RhSc5Mg4 (P4/mmm) by PBEsol (remark: doubtful) => density of states within about 0.2 eV of the Fermi level 0.975 states/eV per atom
Nb2TiZr2N5 (I4mm) by SevenNet-0 (machine-learned potential) => shear modulus (Hill average) 95.99 GPa, Young's modulus (Hill average) 260.0 GPa, elastic constant C11 404.5 GPa, elastic constant C12 262.0 GPa, elastic constant C13 219.8 GPa, elastic constant C33 463.5 GPa
Cu2Y2O5 (C2/m) by r2SCAN+rVV10+SOC => volume 12.0 Å³ per atom [experiment: Cu2Y2O5 (Pna21): volume 13.14 Å³/atom (diffraction)]
Mg3BN3 (P6_3/m), neutral V_Mg center, pure-element reservoirs, 28-atom supercell by r²SCAN => formation energy 5.32 eV
Pd2PtLa2 (Immm), (001) surface plane, 4.0 Å thin film by HSE12s+SOC => work function 2.49 eV
chalcopyrite GaCuSe2, (110) surface plane, 7.9 Å thin film by PBEsol+D3 => surface energy 0.70 J/m²
Sc2SbTe (R-3m), neutral V_Sb center, 28 atoms per supercell by LDA => density of states within about 0.4 eV of the Fermi level 0.634 states/eV per atom
MgCd2Te3 (P3m1), Sb substituting for Te (site 5 of 6), 1 in 18 by HSE06 (remark: doubtful: it includes the strain energy of another functional's geometry) => substitution energy 2.64 eV
TaIrCu3Ni (R3m) by LAK (remark: doubtful: it includes the strain energy of another functional's geometry) => energy of mixing from TaIrCu4 and TaIrNi4 in the F-43m structure 21.84 meV/atom
Al2CuPd (P4/mmm), neutral V_Al center, 32 atoms per supercell by r²SCAN => mean outward shift of the defect site's first shell of neighbours -0.013 Å, largest shift of a host atom 0.046 Å
Mn5Ga6 (Immm) by r²SCAN => lattice constant a 4.156 Å, lattice constant b 6.283 Å, lattice constant c 12.28 Å, density 7.179 g/cm³, mean distance to the nearest neighbour 2.586 Å, shortest distance between two atoms 2.555 Å
ZrHfS2Te2, free-standing 2D crystal by r²SCAN => ionization potential 5.18 eV